Formula, Symmetry, Functional, Result, expt.
SnGe, "P63mc, hexagonal", r2SCAN meta-GGA, shear modulus (Hill average) 34.57 GPa; Young's modulus (Hill average) 85.84 GPa; energy relative to the Pmma structure -24.84 meV/atom; Poisson's ratio (Hill average) 0.241; Vickers hardness (empirical estimate) 5.220 GPa; longitudinal speed of sound in a polycrystal 4.287 km/s, -
rutile-type zirconia, -, DFT (PBE), volume 13.1 Å³/atom, "ZrO2 (P21/c): volume = 11.73 Å³/atom (298 K, diffraction)"